Computed values

HgZn₂SeTe₂ (space group I4̄m2) was studied in PBEsol, where its isotropic shear modulus μ (Hill approximation) equals 20.61 GPa, its Hill Young's modulus E_H equals 54.52 GPa, its elastic tensor component C11 equals 84.21 GPa, its elastic tensor component C12 equals 27.47 GPa and its elastic tensor component C13 equals 42.68 GPa.
Experimentally, unstrained Sc (P63/mmc) has a band gap of 0 eV (a metal, no gap). hcp scandium (space group P6₃/mmc) (-4.5% uniaxial strain along [0001]) was studied in r²SCAN, where its calculated bandgap energy equals 0.0 eV.
As measured, Mg2Si (Fm-3m) has a bulk modulus of 55 GPa (Voigt average from measured stiffnesses). Within LDA, dimagnesium silicide (Mg₂Si) (space group Fm3̄m) is found to have a B_0 of 59 GPa.
In experiments on InP (F-43m), the Poisson's ratio is 0.292 (isotropic average of measured elastic constants), the Vickers hardness is 4.35 GPa (sphalerite, 50 g load), the longitudinal speed of sound is 5.13 km/s, the transverse speed of sound is 3.1 km/s and the Debye temperature is 420 K (zincblende, 273 K, calorimetric). indium monophosphide (InP) was studied in PBEsol, where its Poisson's ratio ν_H in the Hill approximation equals 0.292, its calculated Vickers hardness (empirical relation) equals 4.874 GPa, its speed of sound (longitudinal, polycrystalline) equals 4.797 km s⁻¹, its S-wave velocity of the polycrystalline material equals 2.599 km s⁻¹ and its Debye temperature Θ_D from the average sound velocity equals 294.0 K.
Within PBEsol, ScAlN₂ (space group P4̄m2) (-2.4% biaxial strain in the (001) plane) is found to have a S-wave velocity of the polycrystalline material of 3.734 km s⁻¹ and a Debye temperature Θ_D from the average sound velocity of 547.8 K.
In experiments on CuAlO2 (R-3m), the bulk modulus is 200 GPa (high-pressure X-ray diffraction). delafossite CuAlO2 (space group R-3m) was studied in PET-OMAD-S (machine-learned potential), where its B_0 equals 180 GPa.
potassium bromoplatinite (K₂PtBr₄) (space group P4/mmm) (+2% biaxial strain in the (001) plane, other dimensions held) was studied in PBEsol, where its m_e* equals 0.73 m_e.
titanium(III) nitride (TiN) (at 2.5 GPa) was studied in PBE, where its density of states N(E) averaged over approximately E_F ± 0.2 eV equals 0.423 states/eV per atom and its mean carrier speed at the Fermi energy equals 7.033 10⁵ m/s.
Within PBEsol, InGa₃Sb₄ (space group P4̄3m) is found to have a V/N of 30 Å³ per atom.
HfTaN2 (space group P-6m2) was studied in r²SCAN, where its V/N equals 11 Å³ per atom.
Sc₂InAlN₄ (space group R3̄m) was studied in PET-OMAD-S (machine-learned potential), where its frequency of the lowest Γ-point optical mode (negative values denote imaginary frequencies) equals 117.5 cm⁻¹, its average lattice thermal conductivity at 300 K equals 8.648 W/m·K, its lattice thermal conductivity perpendicular to the c axis at 300 K equals 10.25 W/m·K, its lattice thermal conductivity κ_L along c at 300 K equals 5.436 W/m·K and its lattice thermal conductivity (κ_xx + κ_yy + κ_zz)/3 at 300 K with one isotope per element equals 8.653 W/m·K.
BeCdZnTe₃ (space group P3m1) was studied in LDA, where its hole effective mass (harmonic mean over directions) equals 0.247 m_e.
Within PBEsol, AgAl (space group I4₁/amd) is found to have a density of states N(E) averaged over approximately E_F ± 0.2 eV of 0.352 states/eV per atom, a mean carrier speed at the Fermi energy of 10.08 10⁵ m/s, an isotropic shear modulus μ (Hill approximation) of 13.79 GPa, a Hill Young's modulus E_H of 39.61 GPa, an elastic tensor component C11 of 135.1 GPa and an elastic tensor component C12 of 94.45 GPa.
Measurements on Re (P63/mmc) find a Debye temperature of 430 K (low-temperature value). hcp rhenium was studied in PBEsol, where its Debye temperature Θ_D from the average sound velocity equals 401.6 K.
Experiment gives SrF2 (Fm-3m) at ambient pressure a volume of 15.54 Å³/atom (diffraction). cubic strontium difluoride (space group Fm3̄m) (at 20 GPa) was studied in SCAN, where its V/N equals 14 Å³ per atom.
PtCoO₂ (space group R3̄m) was studied in PBE+U, where its V/N equals 10 Å³ per atom.